Relaxed structures from a DFT study of vanadium (V, which isn't a vacancy) on Ti's site in Pb2ZrTiO6 (R3m)

They can include metastable forms and reference structures, such as a clean host or a free molecule. Learned potentials proposed many of the starting structures, and made any amorphous part.

A periodic cell (36 O, 12 Pb, 5 Ti, 1 V and 6 Zr atoms, net moment 1 μB), relaxed in DD-RSH-CAM with forces of up to 0.12 eV/Å left:
60
Lattice="5.7339 -6.621 -4.7477 -2.867 8.2762 -4.7477 5.7339 6.621 4.7477" pbc="T T T"
O 4.148 2.503 -7.601
Pb 2.887 4.867 -7.14
V 2.926 1.622 -6.257
O 5.711 -1.64 -5.333
O 4.14 0.911 -5.331
O 2.735 3.332 -5.331
O 1.395 5.83 -5.324
O 4.307 5.793 -5.319
O 7.148 5.807 -5.333
Pb 0.162 3.262 -4.777
Pb 2.905 -1.677 -4.722
Pb 5.847 3.297 -4.746
Pb 2.836 8.279 -4.724
Pb 8.579 8.282 -4.723
Zr 5.796 -0.034 -3.859
Zr 2.934 4.937 -3.886
Zr 8.659 4.968 -3.847
O 7.264 -0.87 -2.871
O 4.192 -0.828 -2.897
O 5.707 1.742 -2.904
O 4.361 4.055 -2.86
O 7.072 4.089 -2.897
O 1.309 4.164 -2.886
O 2.751 6.699 -2.882
O 8.509 6.73 -2.854
O 1.485 9.048 -2.895
O 4.193 9.029 -2.865
O 7.206 9.045 -2.883
Pb 0.261 6.521 -2.483
Pb 2.999 1.622 -2.411
Pb 8.683 1.706 -2.396
Pb 5.881 6.667 -2.403
Ti 2.875 -1.655 -1.485
Ti 8.6 -1.646 -1.482
Ti 0.022 3.306 -1.488
Ti 5.75 3.323 -1.494
Ti 2.894 8.3 -1.477
O 2.859 0.005 -0.583
O 8.614 -0.007 -0.58
O 1.418 2.516 -0.573
O 4.316 2.472 -0.579
O 7.163 2.495 -0.593
O 10.051 2.478 -0.562
O 5.723 4.95 -0.583
O 1.389 7.468 -0.592
O 4.234 7.452 -0.556
O 7.097 7.507 -0.582
O 2.8 9.923 -0.566
O 4.291 12.429 -0.568
Pb 2.949 4.955 0.016
Zr 8.572 1.65 0.884
Zr 2.846 1.655 0.891
Zr 5.765 6.639 0.882
O 2.869 3.412 1.864
O 8.611 3.41 1.865
O 4.236 5.726 1.864
O 7.229 5.718 1.864
O 5.732 8.388 1.877
O 4.336 10.683 1.916
Pb 5.716 3.396 2.364

A periodic cell (36 O, 12 Pb, 5 Ti, 1 V and 6 Zr atoms, charge -1, net moment 2 μB), relaxed in DD-RSH-CAM with forces of up to 0.15 eV/Å left:
60
Lattice="5.7339 -6.621 -4.7477 -2.867 8.2762 -4.7477 5.7339 6.621 4.7477" pbc="T T T"
Pb 2.872 1.665 -9.484
O 4.245 2.435 -7.642
Pb 2.883 4.933 -7.095
V 2.871 1.652 -6.333
O 5.749 -1.681 -5.318
O 4.346 0.768 -5.299
O 2.867 3.385 -5.313
O 1.416 5.814 -5.315
O 4.313 5.82 -5.323
O 7.164 5.802 -5.342
Pb 2.877 -1.55 -4.734
Pb 0.07 3.306 -4.73
Pb 5.674 3.288 -4.731
Pb 2.883 8.266 -4.713
Zr 5.726 0.002 -3.859
Zr 8.604 4.938 -3.875
Zr 2.872 4.959 -3.856
O 4.205 -0.871 -2.871
O 7.268 -0.869 -2.883
O 5.731 1.755 -2.89
O 1.357 4.065 -2.876
O 4.375 4.066 -2.879
O 7.077 4.088 -2.884
O 2.87 6.734 -2.889
O 8.591 6.7 -2.91
O 1.515 9.054 -2.891
O 4.219 9.063 -2.893
O 7.223 9.057 -2.891
Pb 2.89 1.682 -2.394
Pb 8.619 1.651 -2.389
Pb -0.05 6.664 -2.356
Pb 5.802 6.666 -2.362
Ti 2.872 -1.653 -1.484
Ti 8.608 -1.647 -1.491
Ti 0.003 3.318 -1.485
Ti 5.747 3.32 -1.492
Ti 2.871 8.27 -1.491
O 2.858 -0.002 -0.591
O 8.608 0.003 -0.594
O 1.423 2.471 -0.593
O 4.308 2.474 -0.597
O 7.157 2.478 -0.591
O 10.045 2.471 -0.588
O 5.715 4.938 -0.575
O 1.454 7.449 -0.579
O 4.272 7.449 -0.576
O 2.865 9.929 -0.597
O 4.301 12.415 -0.587
O 7.121 7.393 -0.547
Pb 2.872 4.998 0.031
Zr 2.882 1.665 0.873
Zr 8.599 1.689 0.881
Zr 5.751 6.635 0.879
O 2.86 3.409 1.858
O 8.593 3.415 1.875
O 4.21 5.74 1.86
O 7.242 5.733 1.874
O 5.716 8.376 1.866
O 4.382 10.708 1.869
Pb 5.75 3.331 2.366

A periodic cell (36 O, 12 Pb, 5 Ti, 1 V and 6 Zr atoms, charge -2, net moment 3 μB), relaxed in DD-RSH-CAM with forces of up to 0.20 eV/Å left:
60
Lattice="5.7339 -6.621 -4.7477 -2.867 8.2762 -4.7477 5.7339 6.621 4.7477" pbc="T T T"
Pb 2.866 1.654 -9.429
O 4.277 2.45 -7.686
Pb 2.872 4.86 -7.077
V 2.868 1.657 -6.343
O 7.158 5.775 -5.359
O 5.775 -1.698 -5.307
O 4.401 0.701 -5.255
O 2.864 3.469 -5.25
O 1.408 5.833 -5.298
O 4.314 5.843 -5.309
Pb 2.883 -1.449 -4.759
Pb 0.119 3.284 -4.73
Pb 5.631 3.26 -4.73
Pb 2.887 8.271 -4.713
Zr 8.603 4.913 -3.891
Zr 5.736 -0.011 -3.846
Zr 2.874 4.98 -3.841
O 4.205 -0.878 -2.865
O 7.292 -0.871 -2.881
O 5.72 1.749 -2.891
O 1.354 4.073 -2.868
O 4.379 4.075 -2.87
O 7.067 4.065 -2.892
O 8.574 6.642 -2.942
O 2.868 6.768 -2.881
O 1.524 9.069 -2.897
O 4.217 9.075 -2.9
O 7.193 9.095 -2.935
Pb 8.63 1.629 -2.388
Pb 2.891 1.691 -2.386
Pb 5.859 6.707 -2.357
Pb -0.094 6.686 -2.341
Ti 2.875 -1.657 -1.489
Ti 8.604 -1.655 -1.491
Ti 0 3.322 -1.487
Ti 5.753 3.334 -1.502
Ti 2.872 8.255 -1.495
O 2.868 0.004 -0.61
O 8.609 0.008 -0.609
O 1.433 2.471 -0.614
O 4.307 2.473 -0.616
O 7.15 2.47 -0.608
O 10.035 2.483 -0.605
O 5.708 4.923 -0.566
O 1.462 7.447 -0.574
O 4.258 7.441 -0.568
O 2.87 9.927 -0.615
O 4.298 12.405 -0.598
O 7.059 7.354 -0.505
Pb 2.865 4.993 0.033
Zr 2.89 1.667 0.853
Zr 8.59 1.718 0.862
Zr 5.74 6.627 0.891
O 2.852 3.412 1.853
O 8.589 3.426 1.884
O 4.2 5.726 1.865
O 7.244 5.739 1.88
O 5.707 8.376 1.869
O 4.395 10.706 1.867
Pb 5.761 3.32 2.364

A periodic cell (36 O, 12 Pb, 5 Ti, 1 V and 6 Zr atoms, charge -3), relaxed in DD-RSH-CAM:
60
Lattice="5.7339 -6.621 -4.7477 -2.867 8.2762 -4.7477 5.7339 6.621 4.7477" pbc="T T T"
O 4.246 2.407 -7.621
Pb 2.819 4.916 -7.082
V 2.853 1.668 -6.338
O 5.78 -1.64 -5.312
O 4.349 0.754 -5.284
O 2.906 3.348 -5.32
O 1.441 5.753 -5.306
O 4.302 5.804 -5.345
O 7.156 5.809 -5.322
Pb 2.85 -1.453 -4.773
Pb 5.705 -6.574 -4.726
Pb 5.649 3.271 -4.722
Pb -0.011 3.381 -4.75
Pb 2.847 8.295 -4.725
Zr 5.721 -0.017 -3.887
Zr 2.845 4.976 -3.882
Zr 8.584 4.959 -3.904
O 4.229 -0.886 -2.858
O 7.291 -0.843 -2.891
O 5.766 1.746 -2.897
O 1.38 4.059 -2.875
O 4.394 4.082 -2.903
O 7.082 4.074 -2.891
O 2.889 6.731 -2.893
O 8.608 6.706 -2.881
O 4.23 9.042 -2.906
O 1.549 9.089 -2.892
O 7.207 9.067 -2.907
Pb 8.541 1.615 -2.392
Pb 2.795 1.693 -2.368
Pb 5.751 6.742 -2.385
Pb -0.094 6.636 -2.347
Ti 2.846 -1.635 -1.558
Ti -0.032 3.303 -1.557
Ti 8.597 -1.664 -1.525
Ti 5.726 3.336 -1.522
Ti 2.846 8.273 -1.538
O 2.894 0.02 -0.558
O 8.606 -0.001 -0.605
O 1.449 2.446 -0.569
O 10.021 2.449 -0.585
O 4.294 2.498 -0.599
O 7.135 2.466 -0.591
O 5.747 4.959 -0.581
O 7.145 7.389 -0.576
O 1.454 7.456 -0.591
O 4.295 7.471 -0.581
O 2.904 9.943 -0.595
O 4.277 12.39 -0.568
Pb 2.814 4.953 0.018
Zr 2.856 1.65 0.846
Zr 8.587 1.718 0.832
Zr 5.707 6.634 0.837
O 2.868 3.413 1.857
O 8.57 3.406 1.884
O 4.218 5.733 1.856
O 7.251 5.793 1.883
O 5.734 8.384 1.855
O 4.392 10.751 1.879
Pb 5.758 3.319 2.376

A periodic cell (36 O, 12 Pb, 5 Ti, 1 V and 6 Zr atoms, charge -3, net moment 4 μB), relaxed in DD-RSH-CAM with forces of up to 0.13 eV/Å left:
60
Lattice="5.7339 -6.621 -4.7477 -2.867 8.2762 -4.7477 5.7339 6.621 4.7477" pbc="T T T"
Pb 2.87 1.657 -9.43
O 4.312 2.362 -7.681
Pb 2.897 4.851 -7.094
V 2.867 1.654 -6.342
O 7.15 5.723 -5.372
O 5.808 -1.707 -5.301
O 4.375 0.647 -5.262
O 2.922 3.487 -5.279
O 1.395 5.821 -5.302
O 4.304 5.877 -5.314
Pb 2.875 -1.457 -4.737
Pb 0.109 3.237 -4.705
Pb 5.615 3.306 -4.726
Zr 5.737 -0.019 -3.854
Zr 8.623 4.911 -3.916
Zr 2.848 5.012 -3.856
O 8.551 6.639 -2.95
O 7.261 9.14 -2.955
O 4.219 -0.896 -2.865
O 7.321 -0.826 -2.874
O 5.693 1.735 -2.905
O 1.388 4.037 -2.872
O 7.171 3.992 -2.922
O 4.37 4.12 -2.924
O 2.856 6.766 -2.86
O 4.279 9.01 -2.883
O 1.556 9.083 -2.893
Pb 2.893 1.733 -2.365
Pb 8.524 1.719 -2.37
Pb -0.129 6.684 -2.349
Pb 5.809 6.727 -2.328
Ti 5.737 3.373 -1.552
Ti 2.89 -1.645 -1.488
Ti 8.603 -1.632 -1.477
Ti -0.009 3.307 -1.475
Ti 2.855 8.243 -1.485
O 2.855 -0.017 -0.61
O 8.682 -0.033 -0.582
O 7.191 2.319 -0.571
O 1.379 2.429 -0.593
O 4.196 2.436 -0.584
O 10.016 2.53 -0.607
O 5.722 5.007 -0.565
O 1.432 7.474 -0.577
O 2.915 9.926 -0.635
O 4.283 12.431 -0.627
O 4.222 7.426 -0.539
O 7.009 7.442 -0.502
Pb 5.805 0.091 0.038
Pb 2.887 4.958 0.046
Zr 2.91 1.66 0.861
Zr 8.595 1.734 0.871
Zr 5.728 6.623 0.897
O 2.772 3.386 1.858
O 8.579 3.436 1.875
O 4.239 5.634 1.867
O 7.251 5.753 1.859
O 5.681 8.384 1.874
O 4.433 10.746 1.852
Pb 5.754 3.361 2.358

A periodic cell (36 O, 12 Pb, 6 Ti and 6 Zr atoms), relaxed in HSE06:
60
Lattice="5.7339 -6.621 -4.7477 -2.867 8.2762 -4.7477 5.7339 6.621 4.7477" pbc="T T T"
O 4.235 2.428 -7.627
Ti 2.876 1.67 -6.24
O 5.769 -1.643 -5.337
O 4.297 0.824 -5.328
O 2.897 3.32 -5.33
O 1.44 5.803 -5.327
O 4.317 5.822 -5.327
O 7.166 5.794 -5.324
Pb 2.858 -1.635 -4.752
Pb -0.005 3.321 -4.751
Pb 5.734 3.317 -4.742
Zr 5.732 0.002 -3.876
Zr 2.874 4.975 -3.865
Zr 8.603 4.964 -3.868
O 4.251 -0.897 -2.881
O 7.277 -0.833 -2.882
O 5.752 1.756 -2.885
O 1.383 4.091 -2.881
O 4.411 4.113 -2.879
O 7.115 4.075 -2.879
O 2.867 6.738 -2.883
O 8.608 6.725 -2.887
O 4.249 9.044 -2.875
O 1.55 9.105 -2.876
O 7.262 9.068 -2.882
Pb 5.718 -3.283 -2.416
Pb 8.519 1.634 -2.425
Pb 2.833 1.66 -2.417
Pb -0.031 6.589 -2.429
Pb 5.734 6.679 -2.418
Ti 2.864 -1.651 -1.492
Ti 8.61 -1.656 -1.49
Ti -0.008 3.306 -1.488
Ti 5.726 3.334 -1.485
Ti 2.865 8.274 -1.496
O 2.915 0.012 -0.579
O 8.632 0.01 -0.582
O 1.436 2.48 -0.581
O 4.317 2.518 -0.569
O 7.168 2.479 -0.58
O 10.059 2.517 -0.563
O 5.773 4.971 -0.572
O 1.46 7.482 -0.572
O 4.307 7.452 -0.581
O 7.187 7.472 -0.58
O 2.908 9.944 -0.586
O 4.323 12.451 -0.57
Pb 5.713 0.005 -0.013
Pb 11.457 0.001 -0.002
Pb 2.864 4.971 -0.003
Zr 2.866 1.657 0.883
Zr 8.6 1.667 0.875
Zr 5.733 6.629 0.885
O 2.863 3.422 1.864
O 8.589 3.423 1.873
O 4.243 5.736 1.867
O 7.286 5.794 1.874
O 5.75 8.391 1.862
O 4.42 10.758 1.867
Pb 5.724 3.282 2.322

A periodic cell (36 O, 12 Pb, 6 Ti and 6 Zr atoms), relaxed in DD-RSH-CAM:
60
Lattice="5.7339 -6.621 -4.7477 -2.867 8.2762 -4.7477 5.7339 6.621 4.7477" pbc="T T T"
O 4.224 2.418 -7.637
Ti 2.874 1.657 -6.244
O 5.747 -1.661 -5.34
O 4.286 0.815 -5.338
O 2.888 3.302 -5.346
O 1.416 5.783 -5.324
O 4.306 5.797 -5.335
O 7.153 5.782 -5.334
Pb 2.861 -1.635 -4.723
Pb 0.002 3.327 -4.727
Pb 5.739 3.306 -4.732
Pb -2.849 8.281 -4.734
Zr 5.734 -0.006 -3.86
Zr 2.875 4.977 -3.859
Zr 8.6 4.964 -3.867
O 4.216 -0.891 -2.884
O 7.258 -0.869 -2.884
O 5.725 1.744 -2.896
O 1.368 4.068 -2.89
O 4.391 4.078 -2.885
O 7.101 4.053 -2.876
O 2.859 6.716 -2.88
O 8.595 6.715 -2.891
O 4.243 9.023 -2.893
O 7.252 9.048 -2.888
O 1.527 9.059 -2.89
Pb 5.777 -3.314 -2.39
Pb 2.874 1.693 -2.397
Pb 8.566 1.694 -2.396
Pb -0.005 6.624 -2.39
Pb 5.737 6.694 -2.398
Ti 2.886 -1.652 -1.487
Ti 8.605 -1.644 -1.488
Ti -0.001 3.308 -1.489
Ti 5.731 3.336 -1.498
Ti 2.863 8.275 -1.489
O 2.867 -0.012 -0.59
O 8.609 -0.016 -0.589
O 1.412 2.471 -0.588
O 4.298 2.489 -0.592
O 7.146 2.46 -0.589
O 10.038 2.491 -0.587
O 5.742 4.95 -0.588
O 4.289 7.443 -0.589
O 1.437 7.462 -0.585
O 7.172 7.456 -0.592
O 2.88 9.921 -0.588
O 4.301 12.426 -0.587
Pb 5.756 0.037 0.015
Pb 2.87 4.963 0.021
Zr 2.88 1.651 0.88
Zr 8.613 1.672 0.883
Zr 5.73 6.63 0.886
O 2.83 3.399 1.854
O 8.582 3.408 1.861
O 4.233 5.709 1.86
O 7.245 5.744 1.853
O 5.721 8.376 1.858
O 4.394 10.722 1.857
Pb 5.753 3.355 2.36

A periodic cell (36 O, 12 Pb, 5 Ti, 1 V and 6 Zr atoms, charge -3, net moment 4 μB), relaxed in HSE06 with forces of up to 0.13 eV/Å left:
60
Lattice="5.7339 -6.621 -4.7477 -2.867 8.2762 -4.7477 5.7339 6.621 4.7477" pbc="T T T"
Pb 2.872 1.664 -9.455
O 4.305 2.366 -7.661
Pb 2.897 4.84 -7.121
V 2.866 1.652 -6.352
O 7.149 5.721 -5.359
O 5.813 -1.699 -5.292
O 4.355 0.661 -5.261
O 2.912 3.46 -5.278
O 1.391 5.813 -5.291
O 4.298 5.874 -5.306
Pb 2.872 -1.458 -4.768
Pb 5.617 3.303 -4.753
Pb 0.114 3.239 -4.736
Zr 5.736 -0.019 -3.863
Zr 8.622 4.916 -3.918
Zr 2.851 5.008 -3.863
O 4.225 -0.9 -2.858
O 7.319 -0.819 -2.865
O 5.688 1.736 -2.899
O 1.39 4.033 -2.863
O 7.173 3.992 -2.914
O 4.371 4.122 -2.914
O 8.555 6.643 -2.928
O 2.851 6.758 -2.851
O 4.279 9.005 -2.872
O 1.552 9.087 -2.883
O 7.259 9.135 -2.934
Pb 2.906 1.738 -2.392
Pb 8.523 1.721 -2.395
Pb -0.135 6.687 -2.373
Pb 5.815 6.73 -2.35
Ti 5.739 3.373 -1.552
Ti 2.889 -1.647 -1.489
Ti 8.602 -1.633 -1.477
Ti -0.007 3.313 -1.477
Ti 2.857 8.246 -1.486
O 2.857 -0.014 -0.594
O 8.688 -0.028 -0.567
O 7.176 2.315 -0.564
O 1.379 2.426 -0.579
O 4.209 2.441 -0.571
O 10.015 2.531 -0.595
O 5.728 5 -0.555
O 1.432 7.478 -0.562
O 2.923 9.929 -0.625
O 4.279 12.436 -0.616
O 4.228 7.423 -0.528
O 7.029 7.454 -0.498
Pb 5.796 0.091 0.014
Pb 2.889 4.958 0.022
Zr 2.902 1.658 0.854
Zr 8.595 1.726 0.865
Zr 5.73 6.629 0.891
O 2.77 3.387 1.867
O 8.571 3.43 1.882
O 4.246 5.631 1.873
O 7.254 5.756 1.866
O 5.678 8.381 1.884
O 4.434 10.753 1.86
Pb 5.752 3.358 2.33

A periodic cell (36 O, 12 Pb, 5 Ti, 1 V and 6 Zr atoms, net moment 1 μB), relaxed in HSE06 with forces of up to 0.16 eV/Å left:
60
Lattice="5.7339 -6.621 -4.7477 -2.867 8.2762 -4.7477 5.7339 6.621 4.7477" pbc="T T T"
O 4.242 2.366 -7.59
V 2.858 1.736 -6.255
O 5.748 -1.691 -5.314
O 4.274 0.751 -5.316
O 2.856 3.167 -5.331
O 1.431 5.75 -5.326
O 4.304 5.745 -5.335
O 7.16 5.793 -5.322
Pb 2.843 -1.519 -4.79
Pb -0.012 3.363 -4.745
Pb 5.737 3.36 -4.731
Zr 5.723 0.043 -3.897
Zr 2.863 5.042 -3.853
Zr 8.595 4.967 -3.864
O 4.272 -0.945 -2.865
O 7.213 -0.933 -2.882
O 5.753 1.748 -2.88
O 1.389 4.033 -2.894
O 4.339 4.029 -2.896
O 7.076 4.091 -2.869
O 2.87 6.722 -2.861
O 8.608 6.707 -2.879
O 7.215 8.985 -2.852
O 1.508 9.051 -2.877
O 4.215 9.056 -2.882
Pb 5.666 -3.054 -2.489
Pb 8.596 1.667 -2.393
Pb 2.834 1.79 -2.433
Pb -0.094 6.733 -2.427
Pb 5.81 6.72 -2.411
Ti 8.595 -1.654 -1.486
Ti 2.837 -1.634 -1.488
Ti -0.01 3.326 -1.481
Ti 5.73 3.322 -1.477
Ti 2.869 8.285 -1.479
O 2.862 -0.037 -0.556
O 8.586 -0.019 -0.587
O 10.06 2.449 -0.568
O 1.433 2.471 -0.57
O 4.309 2.457 -0.57
O 7.149 2.465 -0.568
O 5.704 4.931 -0.562
O 7.196 7.349 -0.575
O 1.452 7.451 -0.563
O 4.299 7.46 -0.565
O 2.859 9.929 -0.573
O 4.317 12.394 -0.557
Pb 11.456 0.007 0.003
Pb 5.726 0.089 0.002
Pb 2.867 5.009 -0.008
Zr 2.844 1.662 0.884
Zr 8.605 1.691 0.896
Zr 5.738 6.642 0.88
O 2.903 3.405 1.857
O 8.616 3.386 1.896
O 4.211 5.743 1.873
O 7.25 5.712 1.878
O 5.742 8.365 1.871
O 4.384 10.697 1.875
Pb 5.712 3.357 2.318

A periodic cell (36 O, 12 Pb, 5 Ti, 1 V and 6 Zr atoms, charge -3, net moment 2 μB), relaxed in DD-RSH-CAM with forces of up to 0.13 eV/Å left:
60
Lattice="5.7339 -6.621 -4.7477 -2.867 8.2762 -4.7477 5.7339 6.621 4.7477" pbc="T T T"
O 4.255 2.417 -7.643
Pb 2.769 4.923 -7.069
V 2.849 1.661 -6.349
O 5.773 -1.683 -5.327
O 4.335 0.716 -5.312
O 2.956 3.343 -5.305
O 1.54 5.755 -5.289
O 4.347 5.809 -5.331
O 7.147 5.814 -5.326
Pb 2.802 -1.455 -4.773
Pb 5.637 3.276 -4.723
Pb 2.745 8.205 -4.735
Zr 5.716 -0.004 -3.892
Zr 2.84 4.924 -3.87
Zr 8.574 4.936 -3.877
O 4.24 -0.907 -2.892
O 7.289 -0.819 -2.887
O 5.729 1.737 -2.898
O 7.101 4.046 -2.876
O 1.365 4.067 -2.86
O 4.435 4.091 -2.885
O 2.883 6.689 -2.927
O 8.61 6.716 -2.913
O 4.252 9.026 -2.909
O 7.227 9.068 -2.928
O 1.518 9.155 -2.915
Pb 2.812 1.624 -2.377
Pb 8.472 1.596 -2.416
Pb -0.078 6.614 -2.363
Pb 5.704 6.756 -2.361
Pb 2.881 11.545 -2.351
Ti 2.831 -1.661 -1.559
Ti 2.828 8.265 -1.557
Ti 8.591 -1.673 -1.502
Ti -0.032 3.305 -1.486
Ti 5.709 3.351 -1.493
O 8.621 0.007 -0.633
O 2.949 0.144 -0.56
O 7.14 2.436 -0.629
O 1.403 2.489 -0.591
O 10.034 2.494 -0.61
O 4.288 2.57 -0.595
O 5.776 4.93 -0.558
O 1.401 7.42 -0.571
O 4.396 7.423 -0.557
O 7.156 7.382 -0.572
O 2.964 10.047 -0.555
O 4.239 12.474 -0.554
Pb 2.862 5.005 0.031
Pb 5.673 9.954 0.034
Pb 2.868 14.844 0.013
Zr 8.573 1.68 0.825
Zr 2.848 1.68 0.859
Zr 5.705 6.668 0.866
O 2.853 3.461 1.85
O 7.28 5.858 1.828
O 8.567 3.356 1.851
O 4.229 5.746 1.856
O 5.723 8.415 1.863
O 4.418 10.775 1.875

A periodic cell (36 O, 12 Pb, 5 Ti, 1 V and 6 Zr atoms, atomic moments summing to 0.9 μB), relaxed in r2SCAN with forces of up to 0.14 eV/Å left:
60
Lattice="5.7339 -6.621 -4.7477 -2.867 8.2762 -4.7477 5.7339 6.621 4.7477" pbc="T T T"
O 4.177 2.487 -7.578
Pb 2.895 4.833 -7.194
V 2.923 1.611 -6.265
O 5.694 -1.629 -5.313
O 4.174 0.877 -5.295
O 2.767 3.327 -5.309
O 1.412 5.82 -5.292
O 4.3 5.806 -5.301
O 7.157 5.784 -5.306
Pb 2.91 -1.704 -4.786
Pb 0.114 3.23 -4.833
Pb 5.815 3.308 -4.775
Zr 5.778 -0.033 -3.868
Zr 2.908 4.931 -3.892
Zr 8.642 4.955 -3.859
O 4.191 -0.823 -2.87
O 7.27 -0.847 -2.856
O 5.689 1.749 -2.881
O 7.08 4.08 -2.871
O 2.764 6.712 -2.869
O 1.523 9.084 -2.873
O 4.378 4.084 -2.848
O 1.314 4.163 -2.85
O 8.52 6.727 -2.842
O 4.218 9.028 -2.846
O 7.25 9.069 -2.85
Pb 2.958 1.58 -2.452
Pb 0.172 6.468 -2.518
Pb 8.659 1.636 -2.449
Pb 5.825 6.63 -2.434
Ti 2.877 -1.675 -1.504
Ti 8.611 -1.668 -1.498
Ti 0.01 3.283 -1.507
Ti 5.743 3.302 -1.501
Ti 2.868 8.271 -1.496
O 2.86 0.014 -0.562
O 8.626 0.006 -0.565
O 4.296 2.489 -0.555
O 7.159 2.47 -0.559
O 5.733 4.967 -0.563
O 1.379 7.474 -0.577
O 7.091 7.527 -0.568
O 2.831 9.938 -0.56
O 4.284 12.449 -0.552
O 1.409 2.496 -0.54
O 10.024 2.503 -0.542
O 4.244 7.427 -0.543
Pb 5.732 -0.04 -0.036
Pb 2.942 4.937 -0.043
Zr 2.865 1.64 0.874
Zr 8.594 1.632 0.877
Zr 5.762 6.615 0.869
O 2.859 3.419 1.877
O 8.595 3.413 1.878
O 4.227 5.745 1.887
O 7.25 5.758 1.888
O 5.704 8.392 1.887
O 4.364 10.726 1.926
Pb 5.729 3.299 2.32
Pb 5.741 6.607 4.714
